DFT results

- orthorhombic CdZnSeS [Pmc2₁]: HSE06 calculated min. direct gap 2.26 eV, calculated band-gap energy (incl. SOC) 2.16 eV; vs measured: Cd0.5Zn0.5S0.5Se0.5 (wurtzite, P63mc): band gap = 2.45 eV (film, 300 K, optical transmission)
- BaMg2ZnGa2Ge2O10F2 [C2]: HSE06 calculated min. direct gap 5.14 eV, ρ_calc 4.58 g/cm³, energy above the convex hull of competing phases -3 meV atom⁻¹
- tetragonal Ba₄LaSbSe₄ [I4/m]: r2SCANh calculated min. direct gap 1.52 eV, calculated band-gap energy (incl. SOC) 1.41 eV, ρ_calc 5.13 g/cm³, energy above the convex hull of competing phases 52 meV atom⁻¹
- MgCdZn2Se4 [I-42m]: HSEsol calculated min. direct gap 2.32 eV, calculated band-gap energy (incl. SOC) 2.18 eV, ρ_calc 4.94 g/cm³, energy above the convex hull of competing phases 21 meV atom⁻¹
- hexagonal WPN [P6₃mc]: HSE06 calculated min. direct gap 1.80 eV, calculated band-gap energy (incl. SOC) 1.28 eV, ρ_calc 10.42 g/cm³, energy above the convex hull of competing phases 14 meV atom⁻¹
- rhombohedral MgHgTe₂ [R3m]: HSE06 calculated min. direct gap 1.03 eV, calculated band-gap energy (incl. SOC) 0.73 eV
- trigonal CaGeN₂ [P3m1]: HSE06 calculated min. direct gap 1.05 eV, calculated band-gap energy (incl. SOC) 1.05 eV, ρ_calc 4.42 g/cm³, energy above the convex hull of competing phases 381 meV atom⁻¹
- monoclinic CuGaSnSeS₃ [C2/m]: HSE06 calculated min. direct gap 1.53 eV, calculated band-gap energy (incl. SOC) 1.36 eV, ρ_calc 5.03 g/cm³, energy above the convex hull of competing phases 84 meV atom⁻¹
- Ag2CdO(CO3) [Pmma]: HSE06 calculated min. direct gap 1.83 eV
- orthorhombic TaOI₂ [Pmmn]: HSE06 calculated min. direct gap 1.91 eV, ρ_calc 6.25 g/cm³
- tetragonal PbNi₃O₄ [P4/nmm]: r2SCAN+U calculated min. direct gap 2.24 eV
- rhombohedral AlGeSe [R3̄m]: HSE06 calculated min. direct gap 1.43 eV
- cubic Li₃AcN₂ [Ia3̄]: HSE06 calculated min. direct gap 2.05 eV
- trigonal Mg₉In₂O₁₂ [P3̄m1]: HSE06 calculated min. direct gap 4.46 eV
- monoclinic Ba₂CaSnTe₄ [P2/m]: r2SCAN calculated min. direct gap 2.11 eV, calculated band-gap energy (incl. SOC) 1.73 eV
- HfSn3O8 [Cmmm]: HSE06 calculated min. direct gap 3.72 eV, calculated band-gap energy (incl. SOC) 3.72 eV
- triclinic NaMg₅Nb₅O₁₇(SO₄) [P1]: r2SCANh calculated min. direct gap 5.11 eV, ρ_calc 3.84 g/cm³, energy above the convex hull of competing phases 86 meV atom⁻¹
- Cs2K2MgIn2As4 [Pban]: HSE06 calculated min. direct gap 1.58 eV
- orthorhombic TiGe₂O₆ [Pbcn]: HSE06 calculated min. direct gap 4.47 eV, calculated band-gap energy (incl. SOC) 4.22 eV
- orthorhombic RbNbB₂O₆ [Pna2₁]: HSE06 calculated min. direct gap 5.06 eV, calculated band-gap energy (incl. SOC) 5.05 eV
- tetragonal MgCd₃Te₄ [I4̄2m]: HSE06 calculated min. direct gap 2.01 eV
- monoclinic La₅W₂O₁₂ [C2/m]: r2SCAN+U+rVV10 calculated min. direct gap 1.06 eV
- Mg2CdO3 [P-3m1]: HSE06 calculated min. direct gap 3.87 eV
- ScAlO3 perovskite [Pnma]: HSE06 calculated min. direct gap 6.77 eV, ρ_calc 4.31 g/cm³, energy above the convex hull of competing phases 26 meV atom⁻¹; vs measured: density = 4.28 g/cm³ (perovskite)